DFT results

Q: What does PET-MAD-S 1.6+D3(BJ) (machine-learned potential) give for Ge_{As} (site 1 of 6) in monoclinic In2Ga5PAs6 (Cm, #8) (1 of 18 replaced)?
A: The substitutional energy is 1.24 eV.

Q: What does r²SCAN give for B1 niobium carbide?
A: The volume is 11.4 Å³/atom.
Measurements on it find a volume of 11.16 Å³/atom (diffraction).